First-principles data

[DFT-r2SCAN] Ni2P (space group P-62m, hexagonal): average volume per atom = 10.9 A^3/atom; vs experimental value: volume 11.17 Å³/atom (diffraction)
[r²SCAN+rVV10 with HSE06 band edges] Cmc21 Rb2S3(110) on P63mc GaN(10-10), fit 2: valence band discontinuity ΔE_v (positive if higher in Rb2S3) = 0.471 eV, conduction band discontinuity ΔE_c (positive if higher in Rb2S3) = -0.333 eV
[r²SCAN+rVV10] δ-NbN(100)/NiB(010) interface: work of separation (WoS) = 2.08 J m⁻², shortest nearest-neighbor distance across the interface = 2.03 angstrom, work function of NbN minus that of NiB = -1.94 eV
[r²SCAN+rVV10] I41/amd Sn(100) on Cmcm CaAg(111), fit 3: work of separation (WoS) = 1.50 J m⁻², shortest nearest-neighbor distance across the interface = 2.85 angstrom, work function of Sn minus that of CaAg = 0.784 eV
[r²SCAN+rVV10] CdTe(110)/Sb2S3(100) interface: work of separation (WoS) = 0.187 J m⁻², shortest nearest-neighbor distance across the interface = 2.80 angstrom, interface dipole potential step ΔV = 0.191 eV
[HSE06 + spin-orbit coupling] junction between Ga0.625In0.375As and In0.3125Ga0.6875As0.375P0.625 (substrate: In0.375Al0.625As(001)): conduction band discontinuity ΔE_c (positive if higher in In0.3125Ga0.6875As0.375P0.625) = 0.360 eV, valence band discontinuity ΔE_v (positive if higher in Ga0.625In0.375As) = 0.114 eV, calculated energy gap of Ga0.625In0.375As = 0.726 eV, calculated energy gap of In0.3125Ga0.6875As0.375P0.625 = 1.20 eV
[r²SCAN+rVV10 with HSE06 band edges] Rh(100)/ZnGa2O4(100) interface (remark: this method failed a lab check: a barrier's change between two metals on one substrate): electron barrier height = 0.976 eV, hole barrier height = 3.44 eV
[r²SCAN+rVV10] Fm-3m Pt(111) on Pm-3n Nb3Ge(111): work of separation (WoS) = 4.83 J m⁻², shortest nearest-neighbor distance across the interface = 2.57 angstrom, work function of Pt minus that of Nb3Ge = 2.20 eV
[r²SCAN+rVV10] W(110) on a polar orthorhombic hafnia-structured HfO2(100) substrate: interlayer distance at the interface = 1.52 angstrom
[r²SCAN+rVV10] c-BN(110)/RbH(110) interface, fit 2: work of separation (WoS) = 0.772 J m⁻², shortest nearest-neighbor distance across the interface = 1.22 angstrom, interface dipole potential step ΔV = 2.29 eV
[r²SCAN+rVV10 with HSE06 band edges] Ag(111)/Na3P(0001) interface (remark: this method failed a lab check: a barrier's change between two metals on one substrate): electron barrier height = -0.0272 eV, hole barrier height = 1.18 eV
[r²SCAN+rVV10 with HSE06 band edges] MgTe(11-20)/cubic LaAlO3(100) interface: valence band discontinuity ΔE_v (positive if higher in MgTe) = 3.24 eV, conduction band discontinuity ΔE_c (positive if higher in MgTe) = 1.49 eV
[a dielectric-dependent hybrid + spin-orbit coupling] junction between BaTi0.75Zr0.25O3 and Pb0.5Ba0.5SnO3 (substrate: BaSnO3(001)) (remark: this method failed a lab check: barrier for electrons): conduction band discontinuity ΔE_c (positive if higher in Pb0.5Ba0.5SnO3) = -0.400 eV
[r²SCAN+rVV10 with HSE06 band edges] CaO(100)/La2O2Te(101) interface: valence band discontinuity ΔE_v (positive if higher in CaO) = -2.01 eV, conduction band discontinuity ΔE_c (positive if higher in CaO) = 0.687 eV
[r²SCAN+rVV10] HfN(100)/InNbO4(010) interface: shortest nearest-neighbor distance across the interface = 2.08 angstrom, interface dipole potential step ΔV = -1.51 eV
[r²SCAN+rVV10] P4/nmm Bi2OS2(001) on Fdd2 PtF4(010): work of separation (WoS) = 0.732 J m⁻², shortest nearest-neighbor distance across the interface = 2.64 angstrom, interface dipole potential step ΔV = -4.05 eV
[DFT-r2SCAN] GaN channel with an a-Al0.9Mg0.1O1.45 dielectric (remark: a learned potential made the glass): ρ (insulator) = 2.83 g cm⁻³, electronic dielectric constant of the gate insulator = 2.60
[r²SCAN+rVV10 with HSE06 band edges] YPtSb(110)/GeSe(100) interface: valence band discontinuity ΔE_v (positive if higher in YPtSb) = 0.962 eV, conduction band discontinuity ΔE_c (positive if higher in YPtSb) = 0.273 eV
[r²SCAN+rVV10 with HSE06 band edges] Li3TaO4(010)/tetragonal BaTiO3(100) interface: valence band discontinuity ΔE_v (positive if higher in Li3TaO4) = -0.152 eV, conduction band discontinuity ΔE_c (positive if higher in Li3TaO4) = 2.72 eV
[r²SCAN with HSE06 band edges] Ga2AsP(110) covered by Yb (remark: this method failed a lab check: a barrier's change between two contacts on one III–V crystal; this method failed a lab check: a barrier's change between two nitrides or other such compounds on Si or Ge): electron barrier height = 1.03 eV, hole barrier height = 0.773 eV
[r²SCAN+rVV10 with HSE06 band edges] Ti(0001)/SrZn2As2(0001) interface, fit 2 (remark: this method failed a lab check: a barrier's change between two metals on one substrate): electron barrier height = 0.147 eV, hole barrier height = 0.941 eV
[HSE06 + spin-orbit coupling] junction between ZnSe and Ge (substrate: GaAs(110)) (remark: this method failed a lab check: barrier for electrons): conduction band discontinuity ΔE_c (positive if higher in Ge) = -0.0520 eV; vs experimental value: the interface of Ge with ZnSe: conduction band offset 0.51 eV (ZnSe's edge is the higher, average of several measurements, amorphous and crystalline Ge, photoemission)
[r²SCAN+rVV10 with HSE06 band edges] Fm-3m NaH(100) on I-42d CuGaS2(103): valence band discontinuity ΔE_v (positive if higher in NaH) = -0.296 eV, conduction band discontinuity ΔE_c (positive if higher in NaH) = 2.42 eV
[r²SCAN+rVV10 with HSE06 band edges] Li2S(110)/MoO3(100) interface: valence band discontinuity ΔE_v (positive if higher in Li2S) = 2.52 eV, conduction band discontinuity ΔE_c (positive if higher in Li2S) = 3.64 eV